Simulation summary

## Sm3InN [Pm-3m]
PET-OMat-S (machine-learned potential) results
cell volume per atom: 24.3 Å³/atom
experiment: volume = 23.64 Å³/atom (diffraction)

## marcasite-type RuSb2 [Pnnm, orthorhombic]
GGA-PBE results
cell volume per atom: 21.8 Å³/atom
experiment: volume = 21.05 Å³/atom (diffraction)

## PbSSnTe [Cm, monoclinic]
GGA-PBE results
cell volume per atom: 30.0 Å³/atom

## Fe3Co2Pd [P4/mmm]
PET-OMat-S (machine-learned potential) results
cell volume per atom: 12.3 Å³/atom